Simulation summary

Q: What does PBEsol give for Ni (nickel) (-1.5% biaxial strain in the (111) plane, other dimensions held)?
A: The average nearest-neighbor distance ⟨dNN⟩ is 2.411 Å, the d_min(Ni–first shell) is 2.411 Å and the longest Ni–X distance (X = first-shell neighbor) is 2.435 Å.

Q: What does PET-OMat-S (machine-learned potential) give for VFeBi [F-43m]?
A: The E_f is 0.24 eV atom⁻¹.

Task: estimate the PBE+D3(BJ) result for klockmannite CuSe [P63/mmc] (started as P63/mmc).
Answer: N(E) within ~0.4 eV of EF 0.340 states/eV per atom

Q: What does revPBE give for HfN (hafnium(III) nitride) [P6_3/mmc] (+2.4% uniaxial strain along [0001])?
A: The volume per atom is 12.1 Å³/atom.
Experiment gives unstrained HfN (Fm-3m) a volume of 11.53 Å³/atom (diffraction).